{"compound": "CsLaNF", "space_group": "R3m, No. 160", "method": "HSE06@PBE", "calculated lowest direct band-gap energy E_dir [eV]": 2.503}
{"compound": "ordered Sn0.5Si0.5O2", "space_group": "P321, No. 150", "method": "MS2", "calculated lowest direct band-gap energy E_dir [eV]": 2.707}
{"compound": "anatase titanium dioxide", "space_group": "I41/amd, No. 141", "system": "-2.4% axial strain in the [001] direction", "method": "GFN1-xTB (tight binding)", "calculated lowest direct band-gap energy E_dir [eV]": 1.742, "observed": "unstrained TiO2 (anatase, I41/amd): smallest direct gap = 3.98 eV (experiment quoted from earlier work)"}
{"compound": "wurtzite beryllium sulfide", "space_group": "P63mc, No. 186", "method": "GW (G0W0 from PBE)", "calculated lowest direct band-gap energy E_dir [eV]": 6.657}
{"compound": "ZnGeN2", "space_group": "R-3m", "system": "+0.5% biaxial strain in the (10-10) plane", "method": "HSE06@PBE", "calculated lowest direct band-gap energy E_dir [eV]": 2.014, "observed": "unstrained ZnGeN2 (orthorhombic, Pna21): band gap = 3.3 eV (direct)"}
{"compound": "ordered In0.5GaAl0.5O3", "space_group": "R3, No. 146", "method": "PBEsol", "calculated lowest direct band-gap energy E_dir [eV]": 2.795}
{"compound": "GeHfO4", "space_group": "Cmmm, No. 65", "system": "fixed GeTiO4 cell", "method": "PBE0", "calculated lowest direct band-gap energy E_dir [eV]": 4.402}
{"compound": "zincblende gallium phosphide", "space_group": "F-43m, No. 216", "method": "HSEsol", "calculated lowest direct band-gap energy E_dir [eV]": 2.805, "observed": "smallest direct gap = 2.9 eV (sphalerite)"}
{"compound": "SiO2", "space_group": "Pccn", "system": "+1% biaxial strain in the (100) plane", "method": "r²SCAN", "calculated lowest direct band-gap energy E_dir [eV]": 6.279, "observed": "unstrained SiO2 (P42/mnm): optical gap = 8.75 eV (single crystal, 290 K, optical absorption threshold)"}
{"compound": "Zn6STe5", "space_group": "Cm, No. 8", "method": "HSE06@PBE", "calculated lowest direct band-gap energy E_dir [eV]": 1.570}
{"compound": "lithium zinc phosphate", "space_group": "I-4, No. 82", "system": "-2% axial strain in the [001] direction", "method": "HSE06@PBE", "calculated lowest direct band-gap energy E_dir [eV]": 7.162}
{"compound": "AuCu5Cl6", "space_group": "P3m1, No. 156", "method": "PBEsol", "remark": "doubtful: the gap is so narrow that the bands may be crossed or inverted", "calculated lowest direct band-gap energy E_dir [eV]": 0.089}
{"compound": "Ba2GaPO6", "space_group": "Pmm2", "method": "HSE06", "calculated lowest direct band-gap energy E_dir [eV]": 3.027}
{"compound": "GeSi2O6", "space_group": "C2, No. 5", "system": "-2% axial strain in the [001] direction", "method": "LDA", "calculated lowest direct band-gap energy E_dir [eV]": 4.582}
{"compound": "ordered Zr0.5Hf0.5O2", "space_group": "I-4m2, No. 119", "method": "HSE06", "calculated lowest direct band-gap energy E_dir [eV]": 5.989}
{"compound": "Rb4HfPtBr12", "space_group": "P-3m1, No. 164", "method": "LAK", "calculated lowest direct band-gap energy E_dir [eV]": 1.884}
{"compound": "ordered Cd0.5Zn0.5In2O4", "space_group": "F-43m, No. 216", "method": "LDA", "calculated lowest direct band-gap energy E_dir [eV]": 0.904}
{"compound": "tin(II) iodide", "space_group": "R-3m, No. 166", "method": "optB86b-vdW", "calculated lowest direct band-gap energy E_dir [eV]": 1.663, "observed": "SnI2 (layered 2H-PbI2 type (1T) monolayer, P-3m1): band gap = 2.9 eV (monolayer, film, scanning tunnelling spectroscopy)"}
{"compound": "ordered W0.5Mo0.5Te2", "space_group": "P-6m2, No. 187", "method": "PBE0@PBE", "calculated lowest direct band-gap energy E_dir [eV]": 2.029}
{"compound": "rocksalt cadmium sulfide", "space_group": "Fm-3m, No. 225", "method": "B3LYP", "calculated lowest direct band-gap energy E_dir [eV]": 3.149, "observed": "CdS (P63mc): band gap = 2.42 eV (bulk)"}
{"compound": "ScInAlN3", "space_group": "Imm2", "system": "-1.5% uniaxial strain along [001]", "method": "PBEsol", "calculated lowest direct band-gap energy E_dir [eV]": 2.217}
{"compound": "zincblende boron phosphide", "method": "HSE03", "calculated lowest direct band-gap energy E_dir [eV]": 4.147, "observed": "BP (F-43m): smallest direct gap = 4.25 eV (film, photo- and electroreflectance)"}
{"compound": "PbMg3S4", "space_group": "R3m, No. 160", "system": "pressure: 2 GPa", "method": "r²SCAN", "calculated lowest direct band-gap energy E_dir [eV]": 1.903}
{"compound": "SnGeSi4", "space_group": "Imm2", "system": "+1.5% biaxial strain in the (001) plane, other dimensions held", "method": "PBEsol", "calculated lowest direct band-gap energy E_dir [eV]": 0.223}